Q: What does MACE-MPA-0 (machine-learned potential) give for tetragonal CoIr<sub>4</sub>Fe<sub>3</sub> (I4/mmm)?
A: The bulk modulus K is 221 GPa.

Task: estimate the LDA result for Pt7Cu (Fm-3m) (+3% biaxial strain in the (001) plane).
Answer: density of electronic states g(E) within roughly 0.2 eV on either side of the Fermi level 1.317 states/eV per atom

Q: What does HSE06+D3(BJ) give for laitakarite (Bi4Se3) (R-3m) (+2.4% uniaxial strain along [11-20])?
A: The atomic volume is 28.9 Å³ per atom.
Experiment gives unstrained Bi4Se3 (R-3m) a volume of 30.08 Å³/atom (diffraction).

Q: What does r²SCAN give for monoclinic In<sub>2</sub>Ga<sub>2</sub>GeO<sub>8</sub> (C2/m)?
A: The cell length a is 12.95 Å, the lattice constant b is 3.152 Å, the c-axis lattice parameter is 9.747 Å, the crystallographic density D<sub>x</sub> is 5.817 g cm⁻³, the avg. NN distance r<sub>NN</sub> is 1.880 Å and the ∠(a, c) of the conventional cell is 125.2 deg.

Q: What does PET-OMat-S (machine-learned potential) give for VRuCoAl (P4mm) (on the lattice of VRuCoGa)?
A: The elastic stiffness c44 is 98.90 GPa, the VRH Poisson's ratio is 0.286, the polycrystalline P-wave velocity is 6.422 km s⁻¹, the transverse elastic wave velocity in the polycrystal is 3.513 km s⁻¹ and the Debye temperature Θ<sub>D</sub> from the average sound velocity is 497.1 K.

Task: estimate the MACE-MPA-0 (machine-learned potential) result for tetragonal MoCoCu<sub>2</sub> (P4/mmm).
Answer: Hill-averaged shear modulus G<sub>H</sub> 57.95 GPa, modulus of elasticity (Hill average) 157.8 GPa, elastic stiffness c11 253.0 GPa, elastic stiffness c12 202.8 GPa, elastic stiffness c13 147.9 GPa and elastic stiffness c33 229.6 GPa

Q: What does SevenNet-0 (machine-learned potential) give for cubic Ca<sub>2</sub>ScSbO<sub>6</sub> (Fm-3m)?
A: The enthalpy of formation is -2.63 eV per atom.

Task: estimate the r²SCAN result for orthorhombic CuCoSnSe<sub>4</sub> (Imma).
Answer: atomic volume 20.9 Å³ per atom

Task: estimate the RPA@r2SCAN result for ZrVMo2N4 (P2/m) (P2/m order with 67% unlike pairs).
Answer: energy difference ΔE with respect to the P2/m arrangement having 44% dissimilar-atom pairs -2.238 meV per atom

Task: estimate the GLLB-SC result for gahnite (ZnAl<sub>2</sub>O<sub>4</sub>) ([001]–[110] shear strain: +3%).
Answer: effective mass of electrons 0.40 m_e

Task: estimate the TASK result for triclinic C<sub>4</sub>H<sub>5</sub>BrN<sub>2</sub>O (P-1) (remark: doubtful).
Answer: effective mass of electrons 4.58 m_e

Q: What does r²SCAN give for hexagonal CaPdP (P6<sub>3</sub>/mmc) (under biaxial strain of +2% in the (10-10) plane)?
A: The atomic volume is 20.5 Å³ per atom.

Q: What does GGA-PBEsol give for rhombohedral ZrV<sub>2</sub>CrC<sub>4</sub> (R3m) (at the lattice parameters of ZrNb<sub>2</sub>CrC<sub>4</sub>)?
A: The density of electronic states g(E) within roughly 0.2 eV on either side of the Fermi level is 0.525 states/eV per atom, the spin polarization around the Fermi energy is 7.96 % and the largest on-site spin moment is 1.824 μB.

Task: estimate the r²SCAN result for rhombohedral Ca<sub>6</sub>MoWO<sub>12</sub> (R-3).
Answer: calculated energy band gap 3.12 eV

Q: What does r²SCAN give for Nb7Ge (I4/mmm) (-1.5% uniaxial strain along [110])?
A: The average lateral strain is 0.624 %.

Task: estimate the rVV10 result for C6FI2N3O6 (C2).
Answer: average distance from the F site to its first coordination shell 1.330 Å